Computed values

At the r2SCAN level, HfSnSi4O12 [C2/c] shows a bulk modulus of 94 GPa.

At the r2SCAN level, Ga2GeTe [I-42d] shows a maximum directional lattice thermal conductivity at room temperature from the Boltzmann transport equation with r2SCAN of 10.10 W/m·K.

According to Meep, on r²SCAN, Y3AlO [Pm-3m] has a wire-grid extinction ratio (ER) at λ = 365 nm of 19.2 dB and a wire-grid polarizer transmittance at 365 nm of 63 %.

According to an optimally tuned hybrid with spin-orbit coupling, orthorhombic zinc silicon nitride [Pna21] has a computed band-gap energy of 5.49 eV.

At the r²SCAN+rVV10 level, Mg2Si3O8 [C2/m] shows a volume of 9.0 Å³ per atom.

According to r²SCAN with independent particles and G0W0's gap, at long wavelengths, Sr2SbCl [I41/amd] has a long-wavelength birefringence in the independent-particle approximation of 0.080 and a static refractive index in the independent-particle approximation of 2.33.

According to r2SCAN, half-Heusler LiAlSi has a volume of 17.3 Å³ per atom. As measured, LiAlSi (F-43m) has a volume of 17.38 Å³/atom (diffraction).

At the r2SCAN level, YCuAs2 [P4/nmm] shows a magnetization M of 0.00 μB per atom.

According to r2SCAN, CuZn2AlSe4 [I-4] has a volume of 22.2 Å³ per atom.

At the AMSET without the carriers' screening of phonons (r²SCAN's bands fitted to HSE06's, with spin-orbit coupling) level, CaBi2Te4 [R-3m] shows a μn at 600 K from AMSET of 106 cm² V⁻¹ s⁻¹, an AMSET power factor at 600 K and optimal electron doping of 4.7 μW/(cm K²), a Seebeck coefficient calculated with AMSET at 600 K and an electron concentration of 10¹⁹ cm⁻³ of -165 uV/K, a maximum n-type thermoelectric figure of merit at 600 K for an assumed κL of 0.22, an AMSET-calculated n-type mobility at 600 K along the axis with the second-highest mobility of 154 cm² V⁻¹ s⁻¹ and an electron POP scattering rate at 600 K (undoped crystal) of 98.7 per ps.

According to isotropic Eliashberg theory in r²SCAN, Sc2BiTe [Pbcm] has an isotropic Migdal–Eliashberg critical temperature of 0.0 K.

At the r²SCAN+rVV10 level, Au4InSb3 [P-6m2] shows an intermediate-to-maximum principal plasma frequency ratio of 1, a flat-surface solar absorptance of 25 %, a visible light transmittance of a film 10 nm thick of 21 %, a localised surface plasmon Q factor (−ε1/ε2) for 633 nm light of 0.74, a reflectance (633 nm) of 72 % and a polarised reflectance contrast ΔR at 633 nm of 5 points.

According to HSE06, barium disulfide [C2/c] has a computed band-gap energy of 2.60 eV. Experiment gives BaS2 (C2/c) a band gap of 2.72 eV (nanostructure, diffuse reflectance).

At the r2SCAN level, PtAg7 [Fm-3m] shows a volume of 16.9 Å³ per atom.

At the HSE06 level, TlUO3 [Pm-3m] shows a computed band-gap energy of 3.58 eV.

According to Boltzmann equation in r²SCAN+rVV10, with K's mass set to 204.4, KYTe2 [R-3m] (temperature: 300, mass of: K, mass: 204.4) has an orientation-averaged phonon thermal conductivity at room temperature from the Boltzmann transport equation using r²SCAN and a modified mass for one element of 1.98 W/m·K, a lattice thermal conductivity along the most conductive direction at room temperature (BTE, r2SCAN, atomic mass of one element changed) of 2.15 W/m·K, a smallest principal component of the lattice thermal conductivity tensor at room temperature from the Boltzmann transport equation with r²SCAN and a modified mass for one element of 1.64 W/m·K, a ratio of maximum to minimum directional lattice thermal conductivity at room temperature from the Boltzmann transport equation with r2SCAN and an altered atomic mass for one element of 1.31, an isotopically pure average lattice thermal conductivity at room temperature (r2SCAN, BTE, one element's mass changed) of 1.99 W/m·K and a mean phonon Γ/ω at room temperature (r2SCAN BTE, atomic mass of one species altered) of 2.01 %.

According to Boltzmann equation in PET-MAD, on a structure that the potential relaxed and DFT didn't, magnesium selenide [F-43m] (temperature: 300, grain: 20) has an off-diagonal share of the lattice thermal conductivity at room temperature in an MLIP-based BTE calculation of 1.01 %, a fraction of the scattering of heat-carrying phonons arising from four-phonon (4ph) processes at room temperature in a Boltzmann transport calculation with a machine learning interatomic potential (MLIP) of 15.4 %, a thermal-conductivity-weighted median phonon mean free path at room temperature from the BTE with a machine-learning interatomic potential of 82.5 nm, a κ_lat (a axis, 300 K, MLIP-BTE) of 24.72 W/m·K, a MLIP-based phonon thermal conductivity in the b direction at room temperature from Boltzmann transport theory of 24.72 W/m·K and a κL along c at room temperature (MLIP-BTE) of 24.72 W/m·K.

At the r²SCAN's bands with HSE06's correction to the gap (with spin-orbit coupling) level, MgCdGe2P4 [I-4] (temperature: 600, carriers: electrons, doping: 19) shows a computed band-gap energy (incl. SOC) of 2.12 eV.

At the r2SCAN level, magnesium germanium nitride [I-42d] shows a r2SCAN-BTE κl ∥ a at room temperature of 65.59 W/m·K, a lattice thermal conductivity along the b axis at room temperature (BTE, r2SCAN) of 65.59 W/m·K, a κL,c(300 K) from DFT (r2SCAN) + phonon BTE of 70.88 W/m·K, a phonon mean free path at 50% cumulative lattice thermal conductivity at room temperature (BTE, r2SCAN) of 188.4 nm, an isotope-pure κph at room temperature, averaged over directions (BTE, r2SCAN) of 75.32 W/m·K and a four-phonon scattering fraction for heat-carrying modes at room temperature from the Boltzmann transport equation with r2SCAN of 2.0 %.

At the Boltzmann equation in r²SCAN+U level, wolframite-type ferrous tungstate shows a wave-like tunneling fraction of the lattice thermal conductivity at room temperature from the Boltzmann transport equation with r2SCAN+U of 7.76 % and a mean phonon Γ/ω (r2SCAN+U, 300 K) of 2.4 %.

According to r2SCAN, alpha-anhydrous beryllium sulfate(100) surface has an E_surf of 0.56 J m-2.

According to r²SCAN+rVV10, BiCuTe2(001) surface [Pnma] has an ionization energy of 5.02 eV.

At the isotropic Eliashberg theory in r²SCAN level, molybdenum hemicarbide [P-31m] shows an isotropic Migdal–Eliashberg critical temperature of 15.2 K. Experiment gives Mo2C (phase not stated) a superconducting temperature of 2.78 K (possibly carbon-deficient).

At the r2SCAN level, Ti2VO4 [Imma] shows an enthalpy of formation of -2.84 eV per atom.

At the r2SCAN level, Hf4GaSi(332) surface [P4/mcc] shows a work function φ of 4.13 eV.

According to r²SCAN, static, by perturbation theory, ordered Mg0.5Hg0.5Se [I-42d] has a powder average of the second-order non-linear coefficient d at zero frequency of 34.78 pm/V and a maximum co-polarised NLO coefficient d in the static limit of 47.51 pm/V.

According to r2SCAN, TbMn6Sn4Ge2 [P6/mmm] has an enthalpy of formation of -0.25 eV per atom.

At the r²SCAN+rVV10 level, La10Si8O3 [P6/mmm] shows a ρ of 5.70 g/cm^3, an energy relative to the most stable decomposition products of 6 meV atom⁻¹, a crystal binding energy relative to isolated atoms of 5.77 eV per atom and an electronic density of states at the Fermi level N(EF) of 0.50 per eV per atom.

At the Boltzmann equation in r²SCAN+rVV10 level, Hg2Sn2Sb3P [C2] shows a wave-like tunneling fraction of the lattice thermal conductivity at room temperature from the Boltzmann transport equation with r2SCAN of 7.62 % and a mean ratio of phonon line width to phonon frequency at room temperature (DFT-BTE, r2SCAN) of 3.09 %.

According to r2SCAN, EuGaSn [P63/mmc] (remark: the magnetic order is undecided) has a magnetization M of 0.00 μB per atom.

At the derived from AMSET without the carriers' screening of phonons (r²SCAN's bands fitted to HSE06's, with spin-orbit coupling), and from the phonons' Boltzmann equation (r²SCAN+rVV10) level, Mg2HgSe3 [Cc] shows a peak p-type ZT at 600 K with the lattice thermal conductivity scaled from 300 K of 0.484.

At the r2SCAN level, LaYAu2 [Amm2] shows a volume of 25.8 Å³ per atom.